- trigonal HfZr2C3 (P3m1): r2SCAN volume 16.3 Å^3/atom
- NaCuS (P63/mmc): PBEsol volume 17.6 Å^3/atom
- hexagonal SrPtZn (P-6m2): WC volume 22.9 Å^3/atom
- Fe5Co (P-62m): HSE06 volume 9.6 Å^3/atom
- monoclinic LuYO3 (P2/m): r2SCAN volume 13.1 Å^3/atom
- orthorhombic CsNaS2 (Imm2): r2SCAN volume 37.9 Å^3/atom
- ZrAuCl6 (P-1): LDA volume 23.0 Å^3/atom
- β-WSnO4: r2SCAN+rVV10 volume 15.7 Å^3/atom [lab value: WSnO4 (Pnna): volume = 13.65 Å³/atom (diffraction)]
- rhombohedral La3BiO6 (R-3): SevenNet-l3i5 (machine-learned potential) volume 18.4 Å^3/atom
- trigonal Zr3S2Se4 (P-3m1), +2% biaxial strain in the (0001) plane: HSE06+D3(BJ) volume 23.7 Å^3/atom
- orthorhombic CsKTlTaSe4 (I222): B3PW91 volume 36.6 Å^3/atom
- Zn2Sn2AsBiSb2 (C2): PBEsol volume 30.1 Å^3/atom
- InGa2Al3P6 (P-4m2), at 1 GPa: GFN1-xTB (tight binding) volume 22.1 Å^3/atom
- rhombohedral InAl3P2As2 (R3m), at 2 GPa: AM05 volume 22.4 Å^3/atom
- trigonal Al2S3 (P3m1): PET-MAD-S 1.6+D3(BJ) (machine-learned potential) volume 19.5 Å^3/atom
- tetragonal Mg4GaSn (P4/mmm): r2SCAN+SOC volume 24.0 Å^3/atom
- tetragonal B2NP (P-4m2), +2.4% biaxial strain in the (001) plane: PBEsol volume 8.9 Å^3/atom
- ZrTiRuN3 (P312): PET-OMat-S (machine-learned potential) volume 10.7 Å^3/atom
- rhombohedral In5Ga2Sb3As4 (R3m), -1.2% uniaxial strain along [0001]: r2SCAN+D3(BJ) volume 29.0 Å^3/atom
- trigonal Li2SnN2 (P-3m1): r2SCAN volume 10.0 Å^3/atom
- cubic RuNiCuGa (F-43m): LAK volume 12.9 Å^3/atom
- R-Nb2O5, +2% uniaxial strain along [010]: TM volume 14.2 Å^3/atom [lab value: unstrained Nb2O5 (C2/m): volume = 14.64 Å³/atom (diffraction)]
- Cu2GaFeTe4 (I-4): LDA volume 24.8 Å^3/atom
- orthorhombic Lu3GeSe2 (Immm): r2SCAN-L volume 22.9 Å^3/atom